Calculated properties

Within DFT (r2SCAN), pyrite-type SiN2 is found to have a cell volume per atom of 7 Å^3/atom.

TaC (P63/mmc) (no spin) was studied in DFT (r2SCAN), where its cell volume per atom equals 11 Å^3/atom. In the lab, TaC (Fm-3m) shows a volume of 11.04 Å³/atom (diffraction).

Li6Tc3N6HF2(10-14) (P63/mcm, #193) was studied in DFT (r2SCAN), where its E_surf equals 1.4 J m⁻².

Within r²SCAN+DMFT at 600 K with a fixed double counting, paramagnetic, MgTi7O12 (C2/c, #15) (double counting: fixed, bands: r2scan, kelvin: 600) is found to have a PM-state E_gap (DMFT) of 0.0 eV, a DMFT long-time local moment along one axis in the paramagnetic state, maximum over sites of 0.74 Bohr magnetons and a largest instantaneous local magnetic moment along one axis from DMFT of 1.36 Bohr magnetons.

Y3N (P-3m1, #164) was studied in DFT (r2SCAN), where its crystal density equals 4.94 g/cc, its energy above the convex hull of competing phases equals 19 meV per atom, its cohesive energy Ec equals 5.25 eV per atom and its density of states at the Fermi level equals 0.46 per eV per atom.

Within r²SCAN+rVV10, Ti4CO4 (P-3) is found to have a formation energy per atom of -2.7 eV per atom.

Within r²SCAN+rVV10, Sc3Si4Bi3 (P63/mmc) is found to have a formation energy per atom of -0.1 eV per atom.

Within DFT-PBEsol, Li3Co4Ni3Ga8 (Cmmm, #65) is found to have a crystal density of 7.65 g/cc, an energy above the convex hull of competing phases of 64 meV per atom and a density of states at the Fermi level of 0.50 per eV per atom.

Within DFT (r2SCAN), Mn4Ni2PdCu9 (P4/mmm, #123) is found to have a net magnetization of 0.0 μB per atom.

Within r²SCAN+rVV10, Mg5Se3S2 (C2/m) is found to have a crystal density of 3.66 g/cc, an energy above the convex hull of competing phases of 11 meV per atom and a cohesive energy Ec of 3.89 eV per atom.

Within HSE06+D3, CoSiTe4 (P2/m, #10) is found to have a formation energy per atom of -0.1 eV per atom.

Ru3Se5F2 (P21) was studied in r²SCAN+rVV10, where its cell volume per atom equals 17 Å^3/atom.